Calculated properties

| Crystal | Space group | Case | Method | Remark | Result | measured |
|---|---|---|---|---|---|---|
| FeIr2Zn | R-3m | spins up-up-down-down | HSE12s | doubtful | density of states within about 0.4 eV of the Fermi level 0.343 states/eV per atom; energy relative to the parallel start 132.3 meV per Fe atom | - |
| Cs2TeCl4Br2 | I4/mmm | - | LAK | - | volume 33.7 Å³ per atom | - |
| SnAg4La5 | P4/mmm, #123 | [110], [001] shear strain component = +3.38% | HSE06 | - | calculated band gap 0.00 eV | - |
| ZrCr4Se8 | P-3m1, #164 | ferromagnetic order | HSE06 | - | net moment 0.91 μB per atom | - |
| KCsTeSe | P3m1, #156 | -1.2% uniaxial strain parallel to [11-20] | r2SCAN | - | mean electron mass 0.37 electron masses | - |
| Cu3AsTe4 | Pmn21, #31 | +1.5% equibiaxial strain in (001), other strain components zero | r2SCAN | - | density of states within about 0.4 eV of the Fermi level 0.430 states/eV per atom; energy relative to the unstrained cell 4.417 meV/atom; mean in-plane stress, positive in tension 1.830 GPa | - |
| Fr2NiH4 | I4/mmm | on the lattice of Fr2PtH4 | M06-SX | - | calculated smallest direct gap 2.921 eV | - |
| Ni3Ti | Pmmn, #59 | external pressure of 10 GPa | MS-PBEl | - | volume 11.0 Å³ per atom | Ni3Ti (P63/mmc) at ambient pressure: volume = 11.67 Å³/atom (diffraction) |
| CHP5O3 | Cc, #9 | - | evGW@r²SCAN | - | calculated band gap 2.02 eV | - |
| SnCdSSe | Pmm2, #25 | external pressure of 8 GPa | r²SCAN+rVV10 | - | volume 20.9 Å³ per atom | - |
| PbCdTe2 | P4/mmm, #123 | - | r2SCAN | - | elastic constant C13 17.21 GPa; elastic constant C33 104.2 GPa; elastic constant C44 15.70 GPa; Poisson's ratio (Hill average) 0.283; longitudinal speed of sound in a polycrystal 3.176 km/s; transverse speed of sound in a polycrystal 1.747 km/s | - |
| MnCo2Al | Fm-3m | -0.8% biaxial strain in the (110) plane | v2-sregTM | - | density of states within about 0.2 eV of the Fermi level 0.476 states/eV per atom; mean Fermi velocity 1.703 10⁵ m/s; spin polarisation near the Fermi level 89.01 %; largest spin moment on one atom 2.577 μB | - |
| Al6Ga2Mn | P-62m, #189 | - | MACE-MPA-0 (machine-learned potential) | - | volume 15.4 Å³ per atom | - |
| VTiHfTe6 | P3m1, #156 | (0001) in-plane biaxial strain of -1.6% | HSE06+D3(BJ) | - | calculated band gap 0.00 eV | - |
| Xe | P63/mmc | at 8 GPa | r²SCAN+D3(BJ) | - | calculated band gap 6.80 eV | Xe (solid, Fm-3m) at ambient pressure: band gap = 9.33 eV |
| Ir7Ni2CoFe2 | Cmm2, #35 | - | PET-OMat-S (machine-learned potential) | - | volume 13.2 Å³ per atom | - |